formula, symmetry, theory, lattice constant a [Å], lattice constant c [Å], observed
hexagonal BaCuP, "P6_3/mmc, no. 194", r²SCAN, 4.187, 9.215, a = 4.239 Å (X-ray diffraction)